According to r2SCAN, HoAl3(BO3)4 in R32 has a cell volume per atom of 8.9 A^3/atom. Measurements on HoAl3(BO3)4 (R32) find a volume of 9.00 Å³/atom (100 K, diffraction). According to r2SCAN+rVV10, tetragonal Cl₂O in I4₁/amd has a cell volume per atom of 21.0 A^3/atom. At the r2SCAN level, orthorhombic Ti₂VIr₂B₂ in Cmmm shows a cell volume per atom of 11.9 A^3/atom. According to r2SCAN, cubic CaHfRh₂ in Fm-3m has a cell volume per atom of 17.9 A^3/atom. At the r2SCAN+rVV10 level, hexagonal SrCuAs in P6₃/mmc shows a cell volume per atom of 22.0 A^3/atom. At the r2SCAN+rVV10 level, RbSb3Se5 in Pnma shows a cell volume per atom of 30.7 A^3/atom. Experimentally, RbSb3Se5 (P21/c) has a volume of 29.61 Å³/atom (diffraction). At the rev-vdW-DF2 level, orthorhombic Na₃HS in Cmcm shows a cell volume per atom of 19.3 A^3/atom. According to r2SCAN, orthorhombic NaAgBr₂ in Pmmn has a cell volume per atom of 30.3 A^3/atom. At the r2SCAN+rVV10 level, CdInTe2 in I-42m shows a cell volume per atom of 33.4 A^3/atom. According to r2SCAN+rVV10, cubic ThTe in Fm-3m has a cell volume per atom of 31.2 A^3/atom. Experiment gives ThTe (Pm-3m) a volume of 27.96 Å³/atom (diffraction). At the r2SCAN+U level, monoclinic CuFe₃O₆ in C2/m shows a cell volume per atom of 10.7 A^3/atom. According to r2SCAN, MgGeO3 in R32 has a cell volume per atom of 9.6 A^3/atom. In experiments on MgGeO3 (C2/c), the volume is 10.88 Å³/atom (293 K, diffraction). At the HSE06 level, tetragonal HfGeO₄ in I4₁/amd shows a cell volume per atom of 11.6 A^3/atom. Experimentally, HfGeO4 (I41/a) has a volume of 10.34 Å³/atom (diffraction). According to r2SCAN+rVV10, monoclinic CoTeCl in C2/m has a cell volume per atom of 21.4 A^3/atom. At the r2SCAN level, orthorhombic KBaNbO₄ in Pnma shows a cell volume per atom of 18.9 A^3/atom. According to r2SCAN+rVV10, Na2Ba2OTe2 in I4/mmm has a cell volume per atom of 29.7 A^3/atom.